First-principles data

We ran HSE06@PBE on tetragonal In<sub>3</sub>P<sub>2</sub>As(100) surface (#119) (4.3 Å thick film) and found that its calculated direct band gap is 2.303 eV.
When a sheet of BiSbSeTe2 (R3m) (1 layer) is calculated with HSE06, the calculated direct band gap is 1.454 eV.
We ran HSE06@PBE on wurtzite ZnTe(10-10) surface (11.3 Å thick film) and found that its calculated direct band gap is 2.396 eV. When ZnTe (P63mc) is measured, the band gap is 2.3 eV (nanostructure, micro-photoluminescence of single nanowires at room temperature).
When monoclinic GeSiO<sub>4</sub> (#14) is calculated with r²SCAN, the calculated direct band gap is 3.986 eV.
We ran PBE0@PBE on a 2D sheet of orthorhombic TaIrS<sub>4</sub> (#31) (2L) (remark: doubtful: the step to a band edge, which was taken from another method's bands, may not hold here) and found that its calculated direct band gap is 1.845 eV.
When rhombohedral Sc<sub>3</sub>AlN<sub>4</sub>(11-20) surface (#166) (6.2 Å thick film) is calculated with r²SCAN+D3(BJ)-ATM, the calculated direct band gap is 1.855 eV.
When zinc-blende CdS(110) surface (#216) (16.8 Å thick film) is calculated with PBE, the calculated direct band gap is 1.370 eV. As measured, bulk CdS (sphalerite, F-43m) has a band gap of 2.42 eV (298 K).
When ilmenite-type ZnSnO<sub>3</sub>(10-11) surface (8.8 Å thick film) is calculated with PBE, the calculated direct band gap is 1.218 eV. In the lab, bulk ZnSnO3 (R-3) shows an optical gap of 3.7 eV (at an unstated temperature, by optical absorption).
We ran PBE on the (10-10) surface of wurtzite AlN (P63mc) (8.1 Å film) and found that its calculated direct band gap is 2.596 eV. Measurements on bulk AlN (2H, P63mc) find a band gap of 6.2 eV (300 K).
When a (110) surface slab of InAs (approximately 13 Å thick, with Sb on the outermost As sites) is calculated with HSE06, the calculated direct band gap is 0.974 eV.
When monoclinic Ga<sub>3</sub>AlSb<sub>4</sub> (#8) is calculated with PBE+D4, the calculated direct band gap is 0.288 eV.
When orthorhombic BeZn<sub>2</sub>S<sub>2</sub>Te(010) surface (#44) (3.9 Å thick film) is calculated with HSE06@PBE, the calculated direct band gap is 2.782 eV.
We ran PBEsol on trigonal ScGaN<sub>2</sub>(11-20) surface (#156) (10.1 Å thick film) and found that its calculated direct band gap is 1.962 eV.
When rutile GeO<sub>2</sub> (#136) is calculated with GLLB-SC, the calculated direct band gap is 3.329 eV. In experiments on it, the band gap is 4.68 eV (rutile).
When the (11-20) surface of Pb4CdSTe4 (R3m) (6.6 Å film) is calculated with HSE06, the calculated direct band gap is 0.899 eV.
When trigonal In<sub>2</sub>GaP<sub>3</sub> (#156) is calculated with PBEsol, the calculated direct band gap is 0.528 eV.
When trigonal LuF<sub>3</sub>(11-20) surface (#164) (7.7 Å thick film) is calculated with HSE06@PBE, the calculated direct band gap is 9.383 eV.
We ran vdW-DF-cx on cubic LiAlF<sub>4</sub>(110) surface (#215) (5.9 Å thick film) and found that its calculated direct band gap is 6.801 eV.
When a (111) surface slab of SrF<sub>2</sub> (roughly 10 angstroms thick) is calculated with LDA (VWN), the calculated direct band gap is 6.306 eV.
We ran PBEsol on rhombohedral Cd<sub>3</sub>Zn<sub>2</sub>S<sub>3</sub>Se<sub>2</sub>(11-20) surface (#160) (8.1 Å thick film) and found that its calculated direct band gap is 1.704 eV.
We ran PBE+D3(BJ) on monoclinic SnGeSb<sub>4</sub>Te<sub>8</sub> (#8) (remark: doubtful: the gap is so narrow that the bands may be crossed or inverted) and found that its calculated direct band gap is 0.211 eV.
When orthorhombic-I HfO<sub>2</sub>(001) surface (#61) (15.1 Å thick film) is calculated with PBEsol, the calculated direct band gap is 3.479 eV. In the lab, bulk HfO2 (monoclinic, P21/c) shows a smallest direct gap of 5.61 eV (powder, 300 K, diffuse reflectance).
When trigonal Mg<sub>3</sub>Zn<sub>2</sub>CdO<sub>6</sub>(10-10) surface (#157) (14.9 Å thick film) is calculated with HSEsol, the calculated direct band gap is 3.133 eV.
When monoclinic YNbO<sub>4</sub>(001) surface (#13) (8.0 Å thick film) is calculated with PBE0@PBE, the calculated direct band gap is 6.336 eV. Experimentally, bulk YNbO4 (monoclinic fergusonite, C2/c) has a band gap of 4.55 eV (powder, UV-vis diffuse reflectance).
We ran HSE06 on a (100) surface slab of ScIn<sub>3</sub>Te<sub>4</sub> (approximately 8 Å thick, with S on the outermost Te sites) and found that its calculated direct band gap is 1.433 eV.
We ran HSE06 on antifluorite Li<sub>2</sub>S(110) surface (8.1 Å thick film) and found that its calculated direct band gap is 4.541 eV.
We ran PBE+D3(BJ) on orthorhombic SnGeO<sub>4</sub> (#18) and found that its calculated direct band gap is 0.843 eV.
We ran HSE06+D3(BJ) on ilmenite-type NaNbO<sub>3</sub>(10-11) surface (#148) (17.9 Å thick film) and found that its calculated direct band gap is 5.468 eV. As measured, bulk NaNbO3 (Pbcm) has a smallest direct gap of 4.45 eV (295 K, spectroscopic ellipsometry).
We ran PBEsol on trigonal InGaP<sub>2</sub>(11-20) surface (#156) (8.1 Å thick film) and found that its calculated direct band gap is 1.613 eV. In the lab, bulk Ga0.5In0.5P (alloy, F-43m) shows a band gap of 1.85 eV (direct).
When tetragonal CdZn<sub>2</sub>S<sub>2</sub>Se (#119) is calculated with HSE06@PBE, the calculated direct band gap is 2.300 eV.
When monoclinic Hf<sub>3</sub>S<sub>5</sub>Se (#8) is calculated with r²SCAN+D3(BJ), the calculated direct band gap is 1.330 eV. Experimentally, Hf3S5Se (alloy, P-3m1) has a band gap of 1.73 eV (300 K, optical absorption edge).
We ran HSE06 on Si and found that its calculated direct band gap is 3.315 eV. As measured, it has a smallest direct gap of 3.4 eV (298 K, at Γ).